Simulation summary

With HISS, we obtain for In2GaPSb2 (I-4m2, No. 119) a computed smallest valence-to-conduction band gap at the same k-point of 0.608 eV and a hole effective mass mh* harmonically averaged over directions of 0.103 m0. Calculations on the Pb2SnSeTe2 (11-20) surface (P3m1, No. 156) (4.4 Å film) with HISS+SOC yield a computed smallest valence-to-conduction band gap at the same k-point of 1.530 eV. Calculations on a free-standing 2D crystal of Li2PdBr6 (P-31m, No. 162) (3 layers) with r²SCAN yield a computed smallest valence-to-conduction band gap at the same k-point of 1.490 eV. With SCAN+rVV10, we obtain for the (100) surface of K2NaI3 (Immm) (9.5 Å film) a computed smallest valence-to-conduction band gap at the same k-point of 3.944 eV. With HSE, we obtain for the La3NPBi (010) surface (P2_1/m, No. 11) (8.6 Å film) a computed smallest valence-to-conduction band gap at the same k-point of 1.063 eV. With HSE, we obtain for the (11-20) surface of TlTaF6 (R-3m) (3.9 Å film) a computed smallest valence-to-conduction band gap at the same k-point of 6.546 eV. With HSEsol, we obtain for a sheet of BiSb5SeTe8 (Cm) (2 layers) a computed smallest valence-to-conduction band gap at the same k-point of 0.754 eV. Calculations on TiO2-II (Pbcn) with HISS yield a computed smallest valence-to-conduction band gap at the same k-point of 5.061 eV. Experiment gives TiO2 (anatase, I41/amd) a smallest direct gap of 3.5 eV. With N12-SX, we obtain for the (100) surface of BaMgAsF (P4/nmm) (13.1 Å film) a computed smallest valence-to-conduction band gap at the same k-point of 2.105 eV. Calculations on TaNbN2 (Imm2) with HSE yield a computed smallest valence-to-conduction band gap at the same k-point of 1.135 eV. Calculations on Sr2AlGeAs (P2_1/m, No. 11) with HSE yield a computed smallest valence-to-conduction band gap at the same k-point of 0.937 eV. With r²SCAN, we obtain for Tl2Te3 (C2/c, No. 15) a computed smallest valence-to-conduction band gap at the same k-point of 0.949 eV. As measured, it has a band gap of 0.68 eV. With HSE, we obtain for the FrAuSe (100) surface (Cmcm, No. 63) (14.6 Å film) a computed smallest valence-to-conduction band gap at the same k-point of 2.324 eV. Calculations on Cs2ZrCl4Br2 (C2/m) with HSEsol yield a computed smallest valence-to-conduction band gap at the same k-point of 4.501 eV. With GW (G0W0 from r2SCAN), we obtain for a free-standing 2D crystal of PtS2 (R-3m, No. 166) (3 layers) a computed smallest valence-to-conduction band gap at the same k-point of 2.315 eV. Calculations on a free-standing 2D crystal of AgSCO3F3 (R-3, No. 148) (1 layer) with HSE06+D3(BJ) yield a computed smallest valence-to-conduction band gap at the same k-point of 5.395 eV. With LDA, we obtain for the (11-20) surface of CaSn2Te3 (P-3m1) (8.9 Å film) a computed smallest valence-to-conduction band gap at the same k-point of 1.284 eV. Calculations on the Mg3Se2Te (010) surface (Cc, No. 9) (19.4 Å film) with LDA yield a computed smallest valence-to-conduction band gap at the same k-point of 2.246 eV. Calculations on the Ba2AuO2I (11-20) surface (R-3m, No. 166) (8.7 Å film) with rev-vdW-DF2 yield a computed smallest valence-to-conduction band gap at the same k-point of 1.979 eV. With HSE12, we obtain for the (010) surface of SrCuInSe3 (P21/m) (8.1 Å film) a computed smallest valence-to-conduction band gap at the same k-point of 2.572 eV. With N12-SX, we obtain for a thin (11-20)-oriented layer of KBaBi (about 12 Å thick) a computed smallest valence-to-conduction band gap at the same k-point of 0.153 eV. Calculations on the In3Al2As4Sb (010) surface (Imm2, No. 44) (8.5 Å film) with HSE yield a computed smallest valence-to-conduction band gap at the same k-point of 1.379 eV. With GGA-PBEsol, we obtain for the AgAlSe2 (11-20) surface (R-3m, No. 166) (7.4 Å film) a computed smallest valence-to-conduction band gap at the same k-point of 2.047 eV. When bulk AgAlSe2 (I-42d) is measured, the band gap is 2.5 eV. Calculations on a (010) film of MgCd4Se5 (about 9 Å thick ({110} on the underlying cubic axes), with S for the outermost Se) with HISS yield a computed smallest valence-to-conduction band gap at the same k-point of 3.005 eV. With HSE06+D3, we obtain for a free-standing 2D crystal of SnSSe (C2/m, No. 12) (1 layer) a computed smallest valence-to-conduction band gap at the same k-point of 1.833 eV and a hole effective mass mh* harmonically averaged over directions of 0.396 m0. With HISS, we obtain for the SrAg2Te2 (001) surface (C2/c, No. 15) (10.1 Å film) a computed smallest valence-to-conduction band gap at the same k-point of 2.640 eV. With HSE, we obtain for the Na2TlPO4 (100) surface (I-42m, No. 121) (5.6 Å film) a computed smallest valence-to-conduction band gap at the same k-point of 4.431 eV. With GGA-PBEsol, we obtain for the CaC4O4 (110) surface (I4_1/amd, No. 141) (9.7 Å film) a computed smallest valence-to-conduction band gap at the same k-point of 3.228 eV. With r2SCAN+D3(BJ), we obtain for a sheet of HgPtCl6 (C2/m) (3 layers) a computed smallest valence-to-conduction band gap at the same k-point of 1.544 eV. With HSE, we obtain for the (001) surface of BaLa2SnO6 (P21/c) (13.1 Å film) a computed smallest valence-to-conduction band gap at the same k-point of 3.751 eV. With HSE, we obtain for the InAl3N2As2 (11-20) surface (P3m1, No. 156) (9.1 Å film) a computed smallest valence-to-conduction band gap at the same k-point of 0.848 eV. Calculations on a sheet of ScTaS4 (P2/m) (2 layers) with sX-LDA yield a computed smallest valence-to-conduction band gap at the same k-point of 0.351 eV.